DFT results

crystal  symmetry  system  measured  method  remark  result
wurtzite-stannite Cu₂MnS₄Si  -  -  ordered moment 4.1 μB (for Mn, 2 K, neutron powder diffraction)  PBE0-1/3  -  theoretical widest gap near the Fermi level 4.058 eV; theoretical gap between filled and empty levels 4.058 eV; largest spin moment on one atom 4.526 μB
Y2CI2  R-3m  neutral C vacancy, 35-atom cell  -  DFT (r2SCAN)  -  theoretical widest gap near the Fermi level 0.650 eV; theoretical gap between filled and empty levels 0.000 eV
triclinic BaGa₂Se₆Si  P1  -  BaGa2Se6Si (trigonal, R3): band gap 2.88 eV  LC-ωPBE  -  theoretical widest gap near the Fermi level 8.151 eV; theoretical gap between filled and empty levels 8.151 eV
trigonal Mo₂S₆Sn  P3m1  -  -  sX-LDA  -  theoretical widest gap near the Fermi level 0.291 eV; theoretical gap between filled and empty levels 0.291 eV
zircon-type ScVO4  I41/amd  Fe substituting for V, 25% Fe  undoped ScVO4 (I41/amd): optical gap 3.49 eV (77 K, lowest band of the luminescence excitation spectrum)  DFT (r2SCAN)  -  theoretical widest gap near the Fermi level 0.743 eV; theoretical gap between filled and empty levels 0.743 eV
orthorhombic Al₄GeO₁₀Ti  Amm2  neutral point defect V_O (next to 3 Al and 1 Ti), supercell of 48 atoms  -  DFT (PBEsol)  -  theoretical widest gap near the Fermi level 2.453 eV; theoretical gap between filled and empty levels 0.733 eV
trigonal Ba₂CaS₃  P3̄m1  point defect La_Ba, 25% La substitution  -  PBEsol+D3  -  theoretical widest gap near the Fermi level 1.524 eV; theoretical gap between filled and empty levels 0.000 eV
21R-SiC  R3m  -  band gap 2.86 eV (21R, exciton energy gap, at 4.2 or 6 K)  v2-sregTM  -  theoretical widest gap near the Fermi level 1.927 eV; theoretical gap between filled and empty levels 1.927 eV
tetragonal AlBaFO₄Sr₂  I4/mcm  point defect Bi_Sr, 1 out of 8  -  hybrid DFT (HSE06)  -  theoretical widest gap near the Fermi level 2.655 eV; theoretical gap between filled and empty levels 1.741 eV; net spin moment of the cell 1 μB
RbLiCl2  P4/nmm  -  -  DD-RSH-CAM  -  theoretical widest gap near the Fermi level 8.540 eV; theoretical gap between filled and empty levels 8.540 eV
monoclinic S₃SbY  P2₁/m  -  -  hybrid DFT (HSE06)  -  theoretical widest gap near the Fermi level 1.395 eV; theoretical gap between filled and empty levels 1.395 eV
gahnite (zinc aluminate)  -  point defect Be_Al, 1 out of 8  -  DFT (r2SCAN)  doubtful: the moment doesn't fit the electron count, so bands are partly filled on this k-mesh  theoretical widest gap near the Fermi level 4.782 eV; theoretical gap between filled and empty levels 0.000 eV